DFT results

monoclinic C6H8N2O4 (space group P21/c) by r2SCAN+rVV10 => volume 9 Å³ per atom [experiment: volume = 10.45 Å³/atom (180 K, diffraction)]
LiAg5Cl6 (space group C2/m) by DFT-r2SCAN => calculated E_gap 1.8 eV